Computed values

We ran r2SCAN meta-GGA on Co2Se3 [P21/m] (+1% uniaxial strain along [001]) and found that its cell length a is 6.127 Å, its cell parameter along the b axis is 3.487 Å, its lattice constant c is 8.364 Å, its theoretical density is 6.776 g/cm³, its average distance from each atom to its closest neighbor is 2.348 Å and its shortest bond length from Co to its first coordination sphere is 2.324 Å.

When Sc8Fe2InGa5 [I4/mmm] is calculated with r2SCAN meta-GGA, the cell length a is 4.593 Å, the lattice constant c is 27.50 Å, the theoretical density is 5.352 g/cm³ and the average distance from each atom to its closest neighbor is 2.836 Å.

We ran GGA-PBEsol on LiZn₂GaO₄ [I4̄2m] and found that its cell length a is 4.518 Å, its lattice constant c is 8.870 Å, its theoretical density is 4.979 g/cm³ and its average distance from each atom to its closest neighbor is 1.903 Å.

When PdIn₂F₅ [P4/mmm] (biaxially strained by +1% in the (001) plane) is calculated with r2SCAN meta-GGA, the cell length a is 5.998 Å, the lattice constant c is 4.224 Å, the theoretical density is 4.710 g/cm³, the average distance from each atom to its closest neighbor is 2.241 Å, the shortest bond length from F to its first coordination sphere is 1.964 Å and the maximum first-shell bond length around fluorine is 2.112 Å.

In the lab, unstrained YCuO2 (3-layer polytype, R-3m) shows a = 3.53, c = 17.13 Å (powder). We ran HSE06 hybrid DFT on delafossite YCuO₂ [R3̄m] (biaxially strained by +1.2% in the (101̄0) plane) and found that its cell length a is 3.507 Å, its lattice constant c is 17.32 Å, its theoretical density is 4.926 g/cm³, its average distance from each atom to its closest neighbor is 1.950 Å, its shortest bond length from O to its first coordination sphere is 1.841 Å and its maximum first-shell bond length around oxygen is 1.841 Å.

When Sr₂LaFe₃O₉ [P3̄m1] (biaxially strained by +1% in the (0001) plane) is calculated with r2SCAN meta-GGA, the cell length a is 5.504 Å, the lattice constant c is 6.633 Å, the theoretical density is 5.972 g/cm³, the average distance from each atom to its closest neighbor is 2.090 Å, the shortest bond length from Fe to its first coordination sphere is 1.930 Å and the maximum first-shell bond length around iron is 1.941 Å.

When LuScCu₂O₂Se₂ [P4mm] (-4.5% strain applied along the [110] axis) is calculated with r2SCAN meta-GGA, the cell length a is 3.696 Å, the lattice constant c is 8.849 Å, the theoretical density is 7.390 g/cm³, the average distance from each atom to its closest neighbor is 2.305 Å, the shortest bond length from O to its first coordination sphere is 2.093 Å and the maximum first-shell bond length around oxygen is 2.186 Å.

We ran GGA-PBEsol on Ta2VFe3 [R-3m] (+4.5% biaxial strain in the (0001) plane) and found that its cell length a is 5.086 Å, its lattice constant c is 10.82 Å, its theoretical density is 11.93 g/cm³, its average distance from each atom to its closest neighbor is 2.434 Å, its shortest bond length from V to its first coordination sphere is 2.326 Å and its maximum first-shell bond length around vanadium is 2.326 Å.

When PtSiGe [P4/nmm] is calculated with r2SCAN meta-GGA, the cell length a is 4.110 Å, the lattice constant c is 6.044 Å, the theoretical density is 9.620 g/cm³ and the average distance from each atom to its closest neighbor is 2.524 Å.

We ran GGA-PBEsol on MnFe₃Co₃Pt [P4mm] (biaxially strained by -2% in the (001) plane) (remark: not the ground state) and found that its cell length a is 3.502 Å, its lattice constant c is 7.437 Å, its theoretical density is 10.82 g/cm³, its average distance from each atom to its closest neighbor is 2.446 Å, its shortest bond length from Mn to its first coordination sphere is 2.478 Å and its maximum first-shell bond length around manganese is 2.728 Å.

When Sn4S3Te [Cmmm] is calculated with r2SCAN meta-GGA, the cell length a is 8.403 Å, the cell parameter along the b axis is 11.92 Å, the lattice constant c is 4.222 Å, the theoretical density is 5.486 g/cm³, the average distance from each atom to its closest neighbor is 2.929 Å and the shortest bond length from Te to its first coordination sphere is 3.078 Å.

We ran GGA-PBEsol on Mg₅PrY₂ [I4/mmm] and found that its cell length a is 5.267 Å, its lattice constant c is 14.82 Å, its theoretical density is 3.557 g/cm³, its average distance from each atom to its closest neighbor is 3.178 Å, its shortest bond length from Pr to its first coordination sphere is 3.190 Å and its maximum first-shell bond length around praseodymium is 3.190 Å.

When Ac₂HfN₂S₂ [I4/mmm] (+3% strain applied along the [001] axis) is calculated with HSE06 hybrid DFT, the cell length a is 4.282 Å, the lattice constant c is 15.58 Å, the theoretical density is 8.428 g/cm³, the average distance from each atom to its closest neighbor is 2.485 Å, the shortest bond length from S to its first coordination sphere is 2.664 Å and the maximum first-shell bond length around sulfur is 2.664 Å.

When CsAlS₂ [Immm] (under 8 GPa) is calculated with HSE06 hybrid DFT, the cell length a is 5.533 Å, the cell parameter along the b axis is 6.699 Å, the lattice constant c is 10.33 Å, the theoretical density is 3.888 g/cm³, the average distance from each atom to its closest neighbor is 2.467 Å and the average S-site bond length (2 nearest neighbors) is 2.211 Å.

When Hg₂InAlCl₄ [Cm] is calculated with GGA-PBEsol, the cell length a is 6.042 Å, the cell parameter along the b axis is 12.84 Å, the lattice constant c is 6.261 Å, the theoretical density is 4.731 g/cm³, the average distance from each atom to its closest neighbor is 2.495 Å and the lattice angle β of the conventional cell is 98.24 °.

When RbCuWO4 [I-4] is calculated with HSE06 hybrid DFT, the cell length a is 5.917 Å, the lattice constant c is 7.868 Å, the theoretical density is 4.785 g/cm³, the average distance from each atom to its closest neighbor is 1.995 Å, the shortest bond length from Rb to its first coordination sphere is 2.997 Å and the maximum first-shell bond length around rubidium is 3.249 Å.